1. orthorhombic ordered Mg0.25Zn0.75F2 (#71), Va_F^{0} (site 2 of 3), 36 atoms/cell: r²SCAN mean outward NN displacement Δr around the defect -0.074 Å, max. displacement of host atoms 0.090 Å
2. orthorhombic PtNiSi2 (#31), Pd_Ni, substitution level 1/8: r²SCAN (remark: doubtful: it includes the strain energy of another functional's geometry) substitutional energy -0.2 eV
3. Ta5NbC3 (P1): r²SCAN density of states within about 0.4 eV of the Fermi energy 0.256 states/eV per atom
4. rhombohedral ReRu (#166): GGA-PBEsol density of states within about 0.4 eV of the Fermi energy 0.944 states/eV per atom
5. (10-10) hexagonal AlInO3 surface (#194), film thickness 11.4 Å: rev-vdW-DF2 (remark: doubtful: it includes the strain energy of another functional's geometry) E_surf 1.2 J m⁻²
6. orthorhombic LaGa2 (#74): r²SCAN heat of formation -0.7 eV/atom [expt.: LaGa2 (P6/mmm): formation enthalpy = -208 kJ/mol (give or take 0.025, by direct synthesis calorimetry)]
7. monoclinic HfZrSn2Se8 (#12): PET-OMAD-S (machine-learned potential) K0 35 GPa
8. monoclinic Hf2ZrSe6 (#12), isolated sheet, 2-layer: PBE+D3(BJ) ⟨dNN⟩ 2.672 Å, thickness between the outermost atoms 9.273 Å, mean interlayer spacing ⟨d⟩ 6.088 Å